Simulation summary

With DFT (PBEsol), we obtain for Ni₂RuV (P4/mmm, no. 123) a calculated band gap of 0.0 eV.
With HSE06 hybrid DFT, we obtain for HfNb₃S₆ (R3̄, no. 148) a calculated band gap of 1.1 eV.
With TASK, we obtain for AlAs₃GaIn (P3m1, no. 156) a calculated smallest direct gap of 1.176 eV.
With PET-OMAD-S (machine-learned potential), we obtain for Cd4Hg2STe5 (P3m1) (+2% biaxial strain in the (0001) plane) a lowest optical phonon at the zone centre (negative if imaginary) of 14.40 cm⁻¹.
With DFT (PBEsol), we obtain for IrMgScSn (F4̄3m, no. 216) a volume of 17 Å³/atom.
Calculations on HfTi (Pmma, no. 51) with DFT-LDA yield a density of states within about 0.2 eV of the Fermi level of 1.130 states/eV per atom and a mean Fermi velocity of 2.590 10⁵ m/s.
Calculations on Co₂LaPb₂Zr (P3̄m1, no. 164) with HSE06 hybrid DFT yield a calculated band gap of 0.0 eV.
Calculations on Mg2ZnAs2 (P3m1) with PET-MAD-S 1.6 (machine-learned potential) yield a volume of 20 Å³/atom.
Calculations on Ag₄OSe (P4mm, no. 99) with MACE-MPA-0 (machine-learned potential) yield a volume of 23 Å³/atom.
With HSE06 hybrid DFT, we obtain for TaPtPd4 (P2/m) a calculated band gap of 0.0 eV.
With HSE06 hybrid DFT, we obtain for Sc6Zn2CO (Fm-3m) an energy of formation of -1.1 eV/atom.
Calculations on AsNbRu (F4̄3m, no. 216) with DFT (PBEsol) yield a bulk modulus of 201 GPa.
Calculations on MgGa2Te2Se2 (C2) with DFT (PBEsol) yield an energy of formation of -0.6 eV/atom.
Calculations on GaLaSi (Pmmm, no. 47) with optPBE-vdW yield a density of states within about 0.2 eV of the Fermi level of 0.331 states/eV per atom.
Calculations on Hf2TiGeO8 (Cmmm) (on the lattice of Hf2SnGeO8) with r2SCAN meta-GGA yield a mean distance to the nearest neighbour of 1.974 Å and a mean distance from the Ti site to its 6 nearest neighbours of 2.011 Å.
With DFT (PBEsol), we obtain for Heusler Ru₂SnTi (Fm3̄m, no. 225) a density of states within about 0.2 eV of the Fermi level of 0.132 states/eV per atom and a mean Fermi velocity of 2.077 10⁵ m/s.
Calculations on Ba₃In₂Zn (P4/mmm, no. 123) with HSE06 hybrid DFT yield a volume of 38 Å³/atom.
Calculations on Be₄MgS₂Se₃ (R3m, no. 160) with DFT (PBEsol) yield a bulk modulus of 76 GPa.
When unstrained Se2Ta (P63/mmc) is measured, the band gap is 0 eV (a metal, no gap). Calculations on 4H(a)-Se₂Ta ((0001)-plane biaxial strain: -3%) with HSE06+D3(BJ) yield a calculated band gap of 0.0 eV.
With r²SCAN+D3(BJ), we obtain for HfSSe (P3m1, no. 156) ((0001)-plane biaxial strain: -2.4%) an energy relative to the unstrained cell of 14.62 meV/atom and a mean in-plane stress, positive in tension of -4.276 GPa.
With HSE06 hybrid DFT, we obtain for Co₂LiP₂ (I4/mmm, no. 139) a calculated band gap of 0.0 eV.
Calculations on N₃NbWZr (P3̄m1, no. 164) with DFT (PBEsol) (remark: without LO-TO splitting) yield a top optical phonon of 661 cm-1.
With DFT-LDA, we obtain for A15 Nb₃Sb a density of states within about 0.2 eV of the Fermi level of 0.573 states/eV per atom.
With r²SCAN+rVV10, we obtain for Pd₂Si₃ (P6₃/mmc, no. 194) a density of states within about 0.2 eV of the Fermi level of 0.256 states/eV per atom.
Calculations on H₃KNa₂ (Immm, no. 71) with DFT (PBEsol) yield a calculated smallest direct gap of 2.873 eV.
With PBEsol+DMFT, we obtain for N₅Ta₃VZr (P3m1, no. 156) a largest lasting moment of a d shell in the paramagnet of 0.049 μB, a largest instantaneous moment of a d shell of 1.691 μB and a mass enhancement of the quasiparticles of 1.027.
With WC, we obtain for AsMgNaO₄ (I4̄, no. 82) (remark: doubtful) a hole mass (harmonic mean over directions) of 7.672 m_e.
With SOGGA, we obtain for AuCaSi₂ (P6₃/mmc, no. 194) (remark: without LO-TO splitting) a top optical phonon of 285 cm-1.
With TM, we obtain for In₂LiSbTe₂ (I4̄m2, no. 119) a calculated smallest direct gap of 0.693 eV.
Calculations on RbCaH3 (Pm-3m) with QSGW yield a calculated band gap of 7.0 eV.
With r2SCAN meta-GGA, we obtain for Ag₄AuIn₃ (P6̄m2, no. 187) (remark: doubtful) a density of states within about 0.2 eV of the Fermi level of 0.345 states/eV per atom.
With SevenNet-0 (machine-learned potential), we obtain for CsKPb₂Tl₂ (P4mm, no. 99) a volume of 43 Å³/atom.